[GGA-PBEsol] orthorhombic CaMn2Sn2 (Fmmm), on the lattice of CaAg2Sn2: net magnetic moment = 1.33 μB per atom
[r2SCAN meta-GGA] alpha-iron(III) oxide: volume = 10.3 Å³ per atom [experiment: volume 10.06 Å³/atom (diffraction)]
[AM05] tetragonal RbMg4Sb3 (P4/mmm), +0.5% uniaxial strain along [001]: mean electron effective mass = 0.37 electron masses
[PBEsol+SOC] double perovskite Ba2LuRuO6: net magnetic moment = 0.29 μB per atom
[HSE06 hybrid DFT] Ca5Ga4Ge (P4/mmm), on the lattice of Ca5Ga4Sn: density of states within about 0.2 eV of the Fermi level = 0.374 states/eV per atom
[DFT-LDA] tetragonal Sc3IrRhPb (P4mm) (remark: doubtful: it includes the strain energy of another functional's geometry): energy relative to the I4/mmm order with 100% unlike pairs = 5.793 meV/atom
[WC] UPt2Sn (P63/mmc), +1.6% biaxial strain in the (0001) plane: calculated band gap = 0.00 eV [experiment: unstrained UPt2Sn (ZrPt2Al type, P63/mmc): band gap 0 eV (a metal, no gap)]
[SevenNet-l3i5 (machine-learned potential)] rhombohedral MgAl2HfO6 (R3): volume = 10.0 Å³ per atom
[vdW-DF-C09] monoclinic BaTaO2 (C2/m): volume = 14.4 Å³ per atom
[r2SCAN meta-GGA] NaBaCdSb (F-43m) (remark: doubtful): hole mass (harmonic mean over directions) = 0.439 m_e
[GGA-PBEsol] rhombohedral LaAg4Al3 (R-3m): formation energy = -0.22 eV per atom
[r2SCAN meta-GGA] monoclinic HfZr2CrC4 (C2/m), on the lattice of HfTi2CrC4: density of states within about 0.2 eV of the Fermi level = 0.256 states/eV per atom, spin polarisation near the Fermi level = 42.63 %, largest spin moment on one atom = 1.729 μB
[r2SCAN meta-GGA] rhombohedral Ca2Pd3Ga (R-3m): formation energy = -0.81 eV per atom
[GGA-PBEsol] monoclinic Cu2CdSiSe2Te2 (C2), on the lattice of Cu2CdSiS2Te2: onset of strong absorption (10 per μm) = 1.755 eV, reflectance at 589 nm = 36.31 %, refractive index at 589 nm = 3.798, extinction coefficient at 589 nm = 0.912, refractive index at 193 nm = 1.767, extinction coefficient at 193 nm = 2.253
[GGA-PBEsol] monoclinic Sc2In2Al3N7 (Cm), -0.8% uniaxial strain along [010]: volume = 10.4 Å³ per atom
[BEEF-vdW] Rb2CuAuC4 (P4/mmm): formation energy = 0.08 eV per atom
[GAM] tetragonal HgGaSe2 (I4/mcm), at 6 GPa: volume = 23.8 Å³ per atom
[GGA-PBEsol] Cs2RbFeF6 (I4/m), spins alternating (101) planes: largest spin moment on one atom = 3.910 μB, energy relative to the ferromagnetic start = -0.85 meV per Fe atom
[GGA-PBEsol] monoclinic Cs2BiSbO4 (C2): lowest optical phonon at the zone centre (negative if imaginary) = 39.94 cm⁻¹, mean electronic relative permittivity = 3.871, long-wavelength refractive index (mean over directions) = 1.967
[HSE06 hybrid DFT] monoclinic In2Al4PSb5 (Cm): calculated band gap = 1.00 eV
[r2SCAN meta-GGA] trigonal Al5InP2As4 (P3m1): onset of strong absorption (10 per μm) = 3.049 eV, reflectance at 589 nm = 28.27 %, refractive index at 589 nm = 3.270, extinction coefficient at 589 nm = 0.054, refractive index at 193 nm = 1.450, extinction coefficient at 193 nm = 2.810
[PET-MAD-S 1.6 (machine-learned potential)] Ruddlesden-Popper Ba2SnO4 (I4/mmm): volume = 16.4 Å³ per atom [experiment: volume 16.17 Å³/atom (diffraction)]
[DFT-LDA] cubic Cu3AsS4 (P-43m): density of states within about 0.2 eV of the Fermi level = 0.320 states/eV per atom
[PET-MAD-S 1.6 (machine-learned potential)] Ca2Au2Cu3 (C2/m): shear modulus (Hill average) = 27.75 GPa, Young's modulus (Hill average) = 73.72 GPa, Poisson's ratio (Hill average) = 0.328, longitudinal speed of sound in a polycrystal = 3.600 km/s, transverse speed of sound in a polycrystal = 1.820 km/s, elastic Debye temperature = 228.4 K
[r2SCAN meta-GGA] orthorhombic KAgO2 (Pmmm), -3% biaxial strain in the (001) plane, other dimensions held (remark: doubtful): hole mass (harmonic mean over directions) = 1.647 m_e
[r²SCAN+D3(BJ)] trigonal Ca2Al2S2Se3 (P-3m1): density = 3.277 g/cm³, mean distance to the nearest neighbour = 2.445 Å, lattice constant a = 3.957 Å, lattice constant c = 16.26 Å, mean distance from the Ca site to its 6 nearest neighbours = 2.825 Å
[r2SCAN meta-GGA] monoclinic Sb3GaS4Te2 (Cm): density = 3.989 g/cm³, mean distance to the nearest neighbour = 2.472 Å, lattice constant a = 12.65 Å, lattice constant b = 3.736 Å, lattice constant c = 15.41 Å, β of the conventional cell = 110.7 °
[WC] orthorhombic LuFeSi (Pnma) (remark: doubtful: it includes the strain energy of another functional's geometry): formation energy = -0.67 eV per atom
[PET-OMat-S (machine-learned potential)] tetragonal Fe5Pt4Ni (P4/mmm): volume = 12.9 Å³ per atom
[SCAN] trigonal PbHgZn2Se4 (P3m1) (remark: doubtful: the cell isn't fully relaxed): mean electron effective mass = 0.59 electron masses
[GFN1-xTB (tight binding)] 3C-silicon carbide, +2% biaxial strain in the (111) plane: mean electron effective mass = 0.44 electron masses [experiment: unstrained SiC (3C, F-43m): electron mass 0.32 m_e (conductivity)]
[GGA-PBEsol] orthorhombic In4GaAsSb4 (Imm2), +0.8% biaxial strain in the (001) plane: calculated band gap = 0.00 eV